Calculated properties

Q: What does DFT (PBEsol) give for Ru4 V3 Zn1 (space group R$\bar{3}$m)?
A: The volume is 13 A^3/atom.

Task: estimate the DFT (PBEsol) result for Co1 Ge2 V5 (space group P$\bar{4}$m2) (on the lattice of V5CoSi2).
Answer: calculated band gap 0.0 eV

Q: What does r2SCAN meta-GGA give for Ba2AgPd3Zn4 (space group C222)?
A: The DOS within ~0.2 eV of E$_F$ is 0.472 states/eV per atom.

Task: estimate the r2SCAN meta-GGA result for O3-NaTiO$_2$.
Answer: theoretical density 4.088 g cm⁻³, average nearest-neighbor distance 2.133 Å, unit cell dimension a 2.975 Å, lattice parameter c 16.36 Å and ⟨d$_{NN}$⟩ (Ti site, 6-fold coordination) 2.067 Å
Measurements on it find a = 3.037, c = 16.26 Å (powder XRD).

Task: estimate the HSE06@PBE result for Cl1 Cs1 S3 (space group R3m).
Answer: calculated band gap 3.0 eV

Task: estimate the MACE-MPA-0 (machine-learned potential) result for Ti5WRe4 (space group P4/mmm) (at 4 GPa).
Answer: shear modulus (VRH average) 67.99 GPa, modulus of elasticity (Hill average) 187.3 GPa, second-order elastic constant C$_{11}$ 350.5 GPa, second-order elastic constant C$_{12}$ 208.1 GPa, second-order elastic constant C$_{13}$ 205.1 GPa and second-order elastic constant C$_{33}$ 350.2 GPa

Task: estimate the MACE-MPA-0 (machine-learned potential) result for Cd1 F6 Hf1 (space group R$\bar{3}$).
Answer: shear modulus (VRH average) 14.16 GPa, modulus of elasticity (Hill average) 31.96 GPa, Poisson's ratio (Voigt–Reuss–Hill average) 0.129, longitudinal acoustic velocity (polycrystalline average) 2.618 km/s, aggregate shear-wave velocity V$_S$ 1.709 km/s and elastic Debye temperature θ$_D$ 215.5 K

Q: What does PET-OMat-S (machine-learned potential) give for Al4 Cr3 Mg4 (space group Cm)?
A: The shear modulus (VRH average) is 30.80 GPa, the modulus of elasticity (Hill average) is 79.85 GPa, the Poisson's ratio (Voigt–Reuss–Hill average) is 0.296, the longitudinal acoustic velocity (polycrystalline average) is 5.788 km/s, the aggregate shear-wave velocity V$_S$ is 3.115 km/s and the elastic Debye temperature θ$_D$ is 401.3 K.

Q: What does DFT (PBEsol) give for Al1 Au1 Si2 V4 (space group P$\bar{6}$m2)?
A: The volume is 15 A^3/atom.

Q: What does DFT (PBEsol) give for Cu2 Lu1 Mg1 (space group Amm2)?
A: The DOS within ~0.2 eV of E$_F$ is 0.579 states/eV per atom, the average v$_F$ is 4.867 10⁵ m/s, the shear modulus (VRH average) is 30.12 GPa, the modulus of elasticity (Hill average) is 79.63 GPa, the ΔE relative to Fm$\bar{3}$m is 23.47 meV/atom and the Poisson's ratio (Voigt–Reuss–Hill average) is 0.322.

Q: What does DFT (PBEsol) give for Cl1 In1 Sb2 Se4 (space group C2/m)?
A: The theoretical density is 5.771 g cm⁻³, the average nearest-neighbor distance is 2.757 Å, the unit cell dimension a is 12.84 Å, the b-axis lattice constant is 3.969 Å, the lattice parameter c is 9.165 Å and the conventional unit-cell parameter β is 119.0 °.

Q: What does PET-MAD-S 1.6 (machine-learned potential) give for Ga4AlSb5 (space group Cm) (+1.6% biaxial strain in the (11-20) plane)?
A: The volume is 30 A^3/atom.